## alpha-Ti$_2$O$_3$
r2SCANh results
isotropic shear modulus: 93.7 GPa
E (polycrystalline average): 244 GPa
isotropic Poisson's ratio: 0.300
elastic stiffness coefficient c$_{11}$: 338 GPa
elastic stiffness coefficient c$_{12}$: 131 GPa
elastic stiffness coefficient c$_{13}$: 149 GPa
experimental value: shear modulus = 93.92 GPa (α-Al2O3 type, 300 K, Hill average of single-crystal constants, ultrasonic pulse), Poisson's ratio = 0.302 (α-Al2O3 type, 296 K, Hill average of single-crystal constants, ultrasonic pulse)

## rock-salt SnTe (space group Fm-3m)
revPBE results
isotropic shear modulus: 26.4 GPa
E (polycrystalline average): 64.0 GPa
isotropic Poisson's ratio: 0.214
elastic stiffness coefficient c$_{11}$: 105 GPa
elastic stiffness coefficient c$_{12}$: 3.3 GPa
elastic stiffness coefficient c$_{13}$: 3.3 GPa
experimental value: shear modulus = 19.7 GPa (ultrasonic pulse echo), Young's modulus = 51.2 GPa (ultrasonic pulse echo), Poisson's ratio = 0.3 (ultrasonic pulse echo), C11 = 112.5 GPa (298 K), C12 = 2.1 GPa (298 K)

## MnB4 (space group P21/c)
r2SCAN meta-GGA results
isotropic shear modulus: 263 GPa
E (polycrystalline average): 601 GPa
isotropic Poisson's ratio: 0.142
elastic stiffness coefficient c$_{11}$: 555 GPa
elastic stiffness coefficient c$_{12}$: 82.5 GPa
elastic stiffness coefficient c$_{13}$: 107 GPa

## rock-salt LaS (space group Fm-3m)
r2SCAN meta-GGA results
isotropic shear modulus: 41.3 GPa
E (polycrystalline average): 107 GPa
isotropic Poisson's ratio: 0.290
elastic stiffness coefficient c$_{11}$: 201 GPa
elastic stiffness coefficient c$_{12}$: 26.6 GPa
elastic stiffness coefficient c$_{13}$: 26.6 GPa

## hcp Mg (space group P63/mmc)
AM05 results
isotropic shear modulus: 19.4 GPa
E (polycrystalline average): 49.7 GPa
isotropic Poisson's ratio: 0.280
elastic stiffness coefficient c$_{11}$: 64.8 GPa
elastic stiffness coefficient c$_{12}$: 30.1 GPa
elastic stiffness coefficient c$_{13}$: 20.1 GPa
experimental value: shear modulus = 17 GPa (298 K, annealed), Young's modulus = 45 GPa (hcp, 298 K), Poisson's ratio = 0.29 (isotropic), C11 = 59.7 GPa (experimental value quoted from the AIP Handbook), C12 = 26.2 GPa (hexagonal, single crystal, 293 K, ultrasonic), C13 = 22 GPa (hexagonal, single crystal)

## strontiofluorite (SrF$_2$)
r2SCAN0 results
isotropic shear modulus: 37.4 GPa
E (polycrystalline average): 96.6 GPa
isotropic Poisson's ratio: 0.291
elastic stiffness coefficient c$_{11}$: 132 GPa
elastic stiffness coefficient c$_{12}$: 49.4 GPa
elastic stiffness coefficient c$_{13}$: 49.4 GPa
experimental value: shear modulus = 34.5 GPa, Young's modulus = 88 GPa (298 K), Poisson's ratio = 0.29 (cubic, 293 K, polycrystal average from single-crystal data), C11 = 123.5 GPa (fluorite, single crystal, 300 K, ultrasonic), C12 = 43.05 GPa (fluorite, single crystal, 300 K, ultrasonic)

## YAG (Y$_3$Al$_5$O$_{12}$) (space group Ia-3d)
BEEF-vdW results
isotropic shear modulus: 104 GPa
E (polycrystalline average): 259 GPa
isotropic Poisson's ratio: 0.243
elastic stiffness coefficient c$_{11}$: 301 GPa
elastic stiffness coefficient c$_{12}$: 100 GPa
elastic stiffness coefficient c$_{13}$: 100 GPa
experimental value: shear modulus = 112 GPa (garnet, single crystal, average from measured elastic constants, Brillouin scattering), Young's modulus = 300 GPa (ceramic), Poisson's ratio = 0.25 (single crystal), C11 = 333 GPa (cubic), C12 = 110.7 GPa (garnet, single crystal, 298 K)

## BaTiSi3O9 (space group P-6c2)
r2SCAN+D4 results
isotropic shear modulus: 61.9 GPa
E (polycrystalline average): 159 GPa
isotropic Poisson's ratio: 0.284
elastic stiffness coefficient c$_{11}$: 199 GPa
elastic stiffness coefficient c$_{12}$: 70.5 GPa
elastic stiffness coefficient c$_{13}$: 85.7 GPa

## V$_2$AlC MAX phase (space group P6$_3$/mmc)
rev-vdW-DF2 results
isotropic shear modulus: 135 GPa
E (polycrystalline average): 322 GPa
isotropic Poisson's ratio: 0.197
elastic stiffness coefficient c$_{11}$: 343 GPa
elastic stiffness coefficient c$_{12}$: 75.4 GPa
elastic stiffness coefficient c$_{13}$: 108 GPa
experimental value: shear modulus = 116 GPa (polycrystal, ultrasonic speeds of sound), Young's modulus = 235 GPa, Poisson's ratio = 0.2 (211 MAX phase)

## ZrSiS (space group P4/nmm)
DFT-LDA results
isotropic shear modulus: 102 GPa
E (polycrystalline average): 248 GPa
isotropic Poisson's ratio: 0.222
elastic stiffness coefficient c$_{11}$: 284 GPa
elastic stiffness coefficient c$_{12}$: 87.8 GPa
elastic stiffness coefficient c$_{13}$: 86.2 GPa

## B1 SrSe
B3LYP results
isotropic shear modulus: 27.8 GPa
E (polycrystalline average): 67.9 GPa
isotropic Poisson's ratio: 0.223
elastic stiffness coefficient c$_{11}$: 89.4 GPa
elastic stiffness coefficient c$_{12}$: 16.5 GPa
elastic stiffness coefficient c$_{13}$: 16.5 GPa

## wurtzite CdSe (space group P63mc)
rev-vdW-DF2 results
isotropic shear modulus: 13.4 GPa
E (polycrystalline average): 36.8 GPa
isotropic Poisson's ratio: 0.372
elastic stiffness coefficient c$_{11}$: 66.7 GPa
elastic stiffness coefficient c$_{12}$: 41.4 GPa
elastic stiffness coefficient c$_{13}$: 34.6 GPa
experimental value: shear modulus = 15.3 GPa, Young's modulus = 50 GPa, Poisson's ratio = 0.37, C11 = 74.1 GPa (hexagonal, single crystal, constant electric field), C12 = 46.09 GPa (wurtzite, single crystal, 298 K, adiabatic), C13 = 39.3 GPa (hexagonal, single crystal, constant electric field)

## fcc Pt
revPBE+D3 results
isotropic shear modulus: 69.5 GPa
E (polycrystalline average): 193 GPa
isotropic Poisson's ratio: 0.389
elastic stiffness coefficient c$_{11}$: 361 GPa
elastic stiffness coefficient c$_{12}$: 254 GPa
elastic stiffness coefficient c$_{13}$: 254 GPa
experimental value: shear modulus = 62 GPa, Young's modulus = 168 GPa (isotropic), Poisson's ratio = 0.377 (293 K), C11 = 348.7 GPa (single crystal, 300 K, inelastic X-ray scattering), C12 = 251 GPa (fcc)

## calcite CaCO$_3$
r2SCAN+D4 results
isotropic shear modulus: 33.8 GPa
E (polycrystalline average): 89.4 GPa
isotropic Poisson's ratio: 0.324
elastic stiffness coefficient c$_{11}$: 162 GPa
elastic stiffness coefficient c$_{12}$: 67.3 GPa
elastic stiffness coefficient c$_{13}$: 62.3 GPa
experimental value: shear modulus = 32 GPa (calcite, 298 K, polycrystalline average), Young's modulus = 88.3 GPa (polycrystal, 298 K, pressed powder compact, extrapolated to zero porosity, four-point beam flexure), Poisson's ratio = 0.31 (calcite), C11 = 149.4 GPa (calcite), C12 = 55.78 GPa (calcite, single crystal, 300 K), C13 = 53.4 GPa (calcite, single crystal, 298 K)

## rhombohedral Bi$_2$Se$_3$ (space group R-3m)
SCAN results
isotropic shear modulus: 18.6 GPa
E (polycrystalline average): 45.3 GPa
isotropic Poisson's ratio: 0.218
elastic stiffness coefficient c$_{11}$: 82.2 GPa
elastic stiffness coefficient c$_{12}$: 23.1 GPa
elastic stiffness coefficient c$_{13}$: 14.0 GPa
experimental value: Bi2Se3 (R-3m): Young's modulus = 110.2 GPa (Se-deficient, Bi-rich, c-axis-oriented film on InP(111), nanoindentation)

## Cr$_3$C$_2$ (space group Pnma)
rVV10 results
isotropic shear modulus: 162 GPa
E (polycrystalline average): 414 GPa
isotropic Poisson's ratio: 0.277
elastic stiffness coefficient c$_{11}$: 462 GPa
elastic stiffness coefficient c$_{12}$: 212 GPa
elastic stiffness coefficient c$_{13}$: 227 GPa
experimental value: shear modulus = 182 GPa (polycrystal, ultrasonic interferometry), Young's modulus = 386 GPa (Cr3C2 type), Poisson's ratio = 0.26 (polycrystal, ultrasonic interferometry)

## CaTiSiO$_5$ (space group C2/c)
RPBE results
isotropic shear modulus: 69.2 GPa
E (polycrystalline average): 172 GPa
isotropic Poisson's ratio: 0.244
elastic stiffness coefficient c$_{11}$: 152 GPa
elastic stiffness coefficient c$_{12}$: 69.1 GPa
elastic stiffness coefficient c$_{13}$: 54.9 GPa

## inverse spinel MgFe$_2$O$_4$ (space group Imma)
r2SCAN meta-GGA results
isotropic shear modulus: 82.4 GPa
E (polycrystalline average): 215 GPa
isotropic Poisson's ratio: 0.304
experimental value: MgFe2O4 (alloy, Fd-3m): shear modulus = 80.1 GPa (ultrasonics at 300 MPa)

## orthorhombic InVO$_4$
r2SCAN+D3 results
isotropic shear modulus: 45.4 GPa
E (polycrystalline average): 116 GPa
isotropic Poisson's ratio: 0.280
elastic stiffness coefficient c$_{11}$: 219 GPa
elastic stiffness coefficient c$_{12}$: 69.4 GPa
elastic stiffness coefficient c$_{13}$: 79.5 GPa

## BaCrO$_4$ (space group Pnma)
r2SCAN+rVV10 results
isotropic shear modulus: 17.3 GPa
E (polycrystalline average): 47.3 GPa
isotropic Poisson's ratio: 0.368
elastic stiffness coefficient c$_{11}$: 100 GPa
elastic stiffness coefficient c$_{12}$: 54.7 GPa
elastic stiffness coefficient c$_{13}$: 39.1 GPa

## Cs$_2$AgBiBr$_6$ double perovskite
HSE06+D3 results
isotropic shear modulus: 10.3 GPa
E (polycrystalline average): 27.3 GPa
isotropic Poisson's ratio: 0.328
elastic stiffness coefficient c$_{11}$: 46.8 GPa
elastic stiffness coefficient c$_{12}$: 16.2 GPa
elastic stiffness coefficient c$_{13}$: 16.2 GPa
experimental value: Young's modulus = 22.6 GPa, C11 = 40.2 GPa (single crystal, 293 K, Brillouin light scattering), C12 = 19.4 GPa (single crystal, 293 K, Brillouin light scattering)

## NaClO$_3$ (space group P2$_1$3)
PBE0 results
isotropic shear modulus: 14.0 GPa
E (polycrystalline average): 35.4 GPa
isotropic Poisson's ratio: 0.265
elastic stiffness coefficient c$_{11}$: 47.6 GPa
elastic stiffness coefficient c$_{12}$: 13.8 GPa
elastic stiffness coefficient c$_{13}$: 13.8 GPa
experimental value: shear modulus = 13.56 GPa (cubic, 298 K, Hill average of single-crystal constants, resonance), Poisson's ratio = 0.277 (cubic, 298 K, Hill average of single-crystal constants, resonance), C11 = 49.9 GPa (single crystal, 293 K, ultrasonic), C12 = 13.89 GPa (298 K, ultrasonic pulse superposition)

## zircon-type CeVO$_4$
RPBE results
isotropic shear modulus: 36.5 GPa
E (polycrystalline average): 95.0 GPa
isotropic Poisson's ratio: 0.302
elastic stiffness coefficient c$_{11}$: 141 GPa
elastic stiffness coefficient c$_{12}$: 14.6 GPa
elastic stiffness coefficient c$_{13}$: 52.8 GPa

## rhombohedral perovskite LaAlO$_3$
r2SCAN0 results
isotropic shear modulus: 118 GPa
E (polycrystalline average): 300 GPa
isotropic Poisson's ratio: 0.265
elastic stiffness coefficient c$_{11}$: 375 GPa
elastic stiffness coefficient c$_{12}$: 145 GPa
elastic stiffness coefficient c$_{13}$: 111 GPa
experimental value: C11 = 337 GPa (Brillouin scattering and ultrasound), C12 = 151 GPa (Brillouin scattering and ultrasound), C13 = 93 GPa (Brillouin scattering and ultrasound)